Simulation summary

Formula  Symmetry  Case  Functional  Remark  Result  lab value
fluorite-type strontium chloride  No. 225  +1.5% shear strain between [110] and [001]  PBE  without LO-TO splitting  highest Γ-point phonon frequency 173 cm⁻¹  -
wurtzite Si₀.₅Ge₀.₅  No. 186  at 4 GPa  LDA  -  cell volume per atom 19.8 Å³ per atom  -
Bi₂TlAlO₆  No. 123  -  LAK  -  calculated electronic band gap 0.00 eV  -
Cd2SSe  P3m1  -  PBEsol  -  energy relative to the Cm ordering 1.576 meV/atom  -
ordered Cd₀.₂₅Zn₀.₇₅Se  No. 215  -  LDA  -  calculated minimum direct energy gap 0.835 eV  Cd0.25Zn0.75Se (alloy, F-43m): band gap = 2.46 eV (film, 15 K, photoluminescence)
NaSb  No. 14  -2.4% biaxial strain in the (100) plane  r2SCAN  -  cell parameter a 6.838 Å; lattice constant b 6.184 Å; lattice constant c 12.18 Å; D_calc 4.167 g cm⁻³; nearest-neighbor distance averaged over all atoms 3.013 Å; shortest Na–neighbor distance in the first coordination shell 3.167 Å  NaSb (P21/c): a = 6.8, b = 6.34, c = 12.48 Å (experimental cell quoted from Crystal Structures 1, on the paper's own axes); unstrained NaSb (P21/c): density = 4.03 g/cm³ (X-ray)
In3GaP4  R3m  +1% uniaxial strain along [0001]  PBE  -  cell parameter a 4.127 Å; lattice constant c 40.99 Å; D_calc 4.434 g cm⁻³; nearest-neighbor distance averaged over all atoms 2.508 Å; shortest Ga–neighbor distance in the first coordination shell 2.395 Å; longest Ga bond length in the first coordination shell 2.493 Å  -
half-Heusler TiCoAs  No. 216  at 5 GPa  PBE  without LO-TO splitting  highest Γ-point phonon frequency 294 cm⁻¹  -
zirconium diselenide  No. 164  -  r2SCAN+rVV10  -  lowest ω_opt(Γ) (< 0 if imaginary) 115.9 cm⁻¹  -
NbBiCl  No. 160  -  LAK  -  ⟨vF⟩ 5.114 10⁵ m/s  -
CdZnSSe  No. 156  on the lattice of HgZnSSe  PBEsol  -  calculated minimum direct energy gap 1.075 eV  Cd0.5Zn0.5S0.5Se0.5 (wurtzite, P63mc): band gap = 2.45 eV (film, 300 K, optical transmission)
TaSbS₅  No. 107  -  MACE-MPA-0 (machine-learned potential)  -  cell volume per atom 35.5 Å³ per atom  -
TaMoPt₂Se₈  No. 187  -0.8% uniaxial strain along [1-100]  rev-vdW-DF2  -  calculated electronic band gap 0.00 eV  -
aluminum arsenide  No. 205  -  LDA+SOC  doubtful: it includes the strain energy of another functional's geometry  energy relative to wurtzite 122.4 meV/atom  -
ZrMoN₂  No. 187  -  PET-OMAD-S (machine-learned potential)  without LO-TO splitting  highest Γ-point phonon frequency 575 cm⁻¹  -
VCo4Si10  I4/mmm  -  PBE  -  magnetic moment 0.05 μB/atom  -
CaCu5-type GdCu₅  -  +2% uniaxial strain along [11-20], other dimensions held  SevenNet-0 (machine-learned potential)  -  energy relative to the unstrained structure 2.610 meV/atom; tension-positive uniaxial stress 2.702 GPa  -
cesium hexafluoroarsenate  No. 148  on the lattice of RbAsF6  PBEsol  without LO-TO splitting  highest Γ-point phonon frequency 665 cm⁻¹  -
ordered Hg₀.₂₅Zn₀.₇₅S  No. 6  at 4.5 GPa  PBEsol  -  lowest ω_opt(Γ) (< 0 if imaginary) 20.36 cm⁻¹  -
Ti₂NiSn  No. 40  on the lattice of Mn2NiSn  PBE  -  calculated electronic band gap 0.00 eV  -
Lu₂Ge₂O₅  No. 164  at 4.5 GPa  r2SCAN  -  hole effective mass (harmonic mean over directions) 1.469 m_e  -
copper diselenite  No. 15  +1.5% biaxial strain in the (010) plane  rev-vdW-DF2  not the ground state  magnetic moment 0.12 μB/atom  -
Ba₂TiSnO₆  No. 123  +0.5% biaxial strain in the (001) plane  PBE  -  electron band mass 0.29 m_e  -
Li₃Zn₂Bi₂  No. 12  -  vdW-DF  -  ΔEf -0.29 eV/atom  -